Simulation summary

Compound & Symmetry & Case & Functional & Remark & Result & lab value \\
\hline
ordered In0.75Ga0.25P & Amm2 & - & PET-MAD-S 1.6+D3(BJ) (machine-learned potential) & - & volume 24 Å³ per atom & - \\
Cr2FeIr9 & P-3m1 & - & DFT-PBEsol & - & formation energy -0.2 eV per atom & - \\
Ca2AsP7 & P1 & - & DFT-HSE06 & - & calculated smallest direct gap 1.541 eV & - \\
AlSeCl7 & P1 & at p = 2 GPa & r2SCAN+D3(BJ) & - & volume 24 Å³ per atom & AlSeCl7 (P1) at ambient pressure: volume 28.02 Å³/atom (diffraction) \\
VTiSi2C4 & P3m1 & - & DFT-r2SCAN & without LO-TO splitting & highest zone-center phonon frequency 853 cm⁻¹ & - \\
Cu & Fm-3m & +1% uniaxial strain along [001] & DFT-HSE06 & - & density of states within about 0.2 eV of the Fermi level 0.224 states/eV per atom; mean Fermi velocity 14.53 10⁵ m/s & - \\
Sn3S3Se2Te & P3m1 & - & RPA@r2SCAN & doubtful: it includes the strain energy of another functional's geometry & formation energy -0.4 eV per atom & - \\
ZrAgSn & P63mc & - & LAK & - & volume 22 Å³ per atom & - \\
CaLaNiCu & Amm2 & -1.5% uniaxial strain along [001] & r2SCAN+SOC & - & density of states within about 0.2 eV of the Fermi level 0.720 states/eV per atom; mean Fermi velocity 3.536 10⁵ m/s & - \\
ordered Sn0.8Ge0.2Te & I4 & - & DFT-PBEsol & - & calculated band gap 0.3 eV & - \\
InAl2N3 & P-3m1 & +1.6% uniaxial strain along [11-20], other dimensions held & optB88-vdW & - & energy relative to the unstrained cell 3.244 meV/atom; uniaxial stress, positive in tension 6.670 GPa & - \\
NbV3Ni2 & Fmm2 & - & DFT-HSE06 & - & lowest optical phonon at the zone centre (negative if imaginary) 103.4 cm⁻¹ & - \\
WVRh6 & P-6m2 & - & DFT-r2SCAN & - & resistivity at 300 K 16 μΩ cm & - \\
CaPbSSe & R3m & - & DFT-HSE06 & - & calculated smallest direct gap 2.217 eV; hole mass (harmonic mean over directions) 0.322 m_e & - \\
ordered Ga0.8Al0.2P & Imm2 & - & PET-OMat-S (machine-learned potential) & - & formation energy -0.5 eV per atom & - \\
Ba2Pd3 & Immm & - & DFT-PBEsol & - & volume 24 Å³ per atom & - \\
hexagonal CrSi2 & - & -0.5% isotropic strain within the (0001) plane & revM11 & - & calculated band gap 6.1 eV & unstrained CrSi2 (C40, P6222): band gap 0.35 eV (single crystal) \\
ordered Cd0.6Zn0.4S0.2Se0.8 & R3m & - & DFT-r2SCAN & - & calculated smallest direct gap 1.160 eV & - \\
HfTe4 & P4/mcc & - & DFT-r2SCAN & - & density of states within about 0.2 eV of the Fermi level 0.169 states/eV per atom; shear modulus (Hill average) 23.74 GPa; Young's modulus (Hill average) 56.41 GPa; elastic constant C11 76.19 GPa; elastic constant C12 17.00 GPa; elastic constant C13 2.09 GPa & - \\
Nb2SO3 & Pm & - & DFT-r2SCAN & - & density of states within about 0.4 eV of the Fermi level 0.367 states/eV per atom & - \\
Ca2Ag3Au & R-3m & - & DFT-r2SCAN & - & lowest optical phonon at the zone centre (negative if imaginary) 53.86 cm⁻¹ & - \\
Nb3VSn2 & Amm2 & keeping the HfNb3Sn2 lattice & DFT-PBEsol & - & density of states within about 0.2 eV of the Fermi level 0.587 states/eV per atom & - \\
MgRhCu2 & I-4m2 & - & DFT-HSE06 & - & calculated band gap 0.0 eV & - \\
D019 MoCo3 & P6_3/mmc & - & HISS & - & net magnetic moment 1.8 μB per atom & - \\